r²SCAN+rVV10 run on AgSbTe3 (space group R3m) finished: density = 6.82 g/cm³, formation energy ΔE_cp relative to the most competing phases = 36 meV per atom, atomisation energy per atom = 2.75 eV/atom
r²SCAN+rVV10 run on Mn2Sn (space group P4/nmm) finished: atomic volume = 18.5 Å3/atom [expt.: Mn2Sn (P63/mmc): volume = 15.23 Å³/atom (diffraction)]
DFT (r2SCAN) run on CrMoB4 (space group R-3m) finished: atomic volume = 8.5 Å3/atom
r²SCAN linear response run on AlCu3Nd3Ca3O12 (space group P4/nmm) finished: magnon bandwidth from linear-response theory = 627 meV, Curie-Weiss temperature from linear response = -305 K, spin-wave velocity v_sw from linear-response theory = 188.2 km s⁻¹, mean-field Néel temperature T_N from linear-response theory = 475 K